## VMo<sub>2</sub> [I4/mmm]
BEEF-vdW results
remark: without LO-TO splitting
top zone-centre optical mode: 294 cm⁻¹

## MgZr3O [Pm-3m]
HSE12 results
atomic volume: 18.1 Å^3/atom

## BaPdInAl [R3m]
PET-OMat-S (machine-learned potential) results
Voigt–Reuss–Hill shear modulus: 18.42 GPa
polycrystalline Young's modulus (Hill): 48.48 GPa
elastic stiffness constant C<sub>11</sub>: 82.15 GPa
elastic stiffness constant C<sub>12</sub>: 33.68 GPa
elastic stiffness constant C<sub>13</sub>: 26.63 GPa
elastic stiffness constant C<sub>33</sub>: 62.36 GPa

## RbTaSI4 [C2]
DFT (PBEsol) results
average high-frequency dielectric constant: 6.323
isotropically averaged refractive index n(λ → ∞): 2.514

## purple plague (AuAl<sub>2</sub>), (001) plane strained biaxially by -1.2%
HSE06 hybrid DFT results
DOS within ~0.2 eV of E<sub>F</sub>: 0.263 states/eV per atom
mean carrier speed at the Fermi energy: 12.32 10⁵ m/s
elastic strain energy: 1.069 meV/atom
mean in-plane stress (negative in compression): -1.079 GPa

## CaIn2SnO6 [R3], +1.5% biaxial strain in the (10-10) plane
r2SCAN meta-GGA results
atomic volume: 13.2 Å^3/atom

## Hg<sub>4</sub>PbSe<sub>4</sub>Te [Imm2]
PBEsol+U results
calculated energy band gap: 0.00 eV

## Ba<sub>3</sub>Lu<sub>4</sub>O<sub>9</sub> [R3], +1.5% [1-100] uniaxial strain
r2SCAN meta-GGA results
atomic volume: 16.3 Å^3/atom
experiment: unstrained Ba3Lu4O9 (R3): volume = 16.24 Å³/atom (diffraction)

## In<sub>3</sub>NAsSb [P3m1], +0.5% [1-100] uniaxial strain
DFT (PBEsol) results
remark: doubtful
bulk resistivity at room temperature: 112.3 micro-ohm cm

## Nb<sub>4</sub>Pd [C2/m]
DFT (PBEsol) results
remark: without LO-TO splitting
top zone-centre optical mode: 222 cm⁻¹

## SnPbCl<sub>2</sub>I<sub>2</sub> [P-1]
r2SCAN+rVV10 results
atomic volume: 34.9 Å^3/atom

## GeZr<sub>2</sub>TiO<sub>8</sub> [Cmm2], in the HfZr<sub>2</sub>TiO<sub>8</sub> lattice
DFT (PBEsol) results
calculated minimum vertical band gap: 1.985 eV